GGA-PBEsol run on Eu2STe in P4/mmm finished: atomic volume = 28 A^3/atom
LDA run on CS2 in P63/mmc finished: DOS within ~0.2 eV of EF = 0.539 states/eV per atom, ΔE (vs. Cmce phase) = 1157 meV per atom
HSE06 run on scheelite-type ZrGeO4, sheared by +6.75% between the [100] and [001] axes finished: mean distance to the closest neighbouring atom = 1.826 Å, minimum first-shell distance around O = 1.766 Å, d_max from O to its first coordination shell = 1.770 Å
BEEF-vdW run on Y2ScInN in P4/mmm finished: compression modulus = 91 GPa
GGA-PBEsol run on Sc3MoCo4 in P4/mmm finished: total magnetic moment per atom = 0.4 Bohr magnetons per atom
rigid-ion Morse (force field) run on tetragonal CaTiO3 in I4/mcm, +1.5% shear strain between [100] and [001] finished: strain energy per atom = -1.317 meV per atom, shearing stress (τ) = 1.934 GPa
r²SCAN run on Gd3Al5O12 garnet finished: VRH Poisson's ratio = 0.254, aggregate compressional wave velocity VP = 7.429 km s⁻¹, speed of sound (shear waves, polycrystal) = 4.266 km s⁻¹, Debye temperature derived from elastic moduli = 632.5 K
r²SCAN run on V4Mn in I4/m finished: atomic volume = 13 A^3/atom
GFN1-xTB (tight binding) run on Mo3S4Se2 in Cm (remark: doubtful: it relaxed to a cell whose proportions differ from the given one's by over 8%) finished: compression modulus = 51 GPa
LDA run on isoferroplatinum (FePt3), under biaxial strain of +1.6% in the (001) plane (remark: not the ground state; doubtful) finished: MAE (positive for easy axis) = -0.266 meV per atom, MAE density (easy axis if positive) = -3.016 MJ/m³ [measured: FePt3 (chemically disordered, Fm-3m): magnetic anisotropy constant 0.006 MJ/m³ (film, uniaxial Ku, disordered by ion irradiation)]
HSE06 run on Mn6S4SeTe in Cm, +1.5% uniaxial strain along [001] (remark: not the ground state) finished: calculated energy band gap = 1.3 eV
GGA-PBEsol run on TaRuPt4 in F-43m finished: total magnetic moment per atom = 0.2 Bohr magnetons per atom
GGA-PBEsol run on LaAuO2 in Pnnm, +1% biaxial strain in the (010) plane finished: atomic volume = 17 A^3/atom
vdW-DF-C09 run on Bi2Te3-type In2Te3 in R-3m finished: atomic volume = 30 A^3/atom [measured: In2Te3 (F-43m): volume 35.18 Å³/atom (diffraction)]
HSE06 run on Sc5SeP4 in R-3m finished: calculated energy band gap = 0.0 eV
PET-MAD-S 1.6 (machine-learned potential) run on Cs3PoF in Pm-3m finished: minimum optical phonon frequency ω_min at the Γ point (imaginary modes negative) = 32.69 cm⁻¹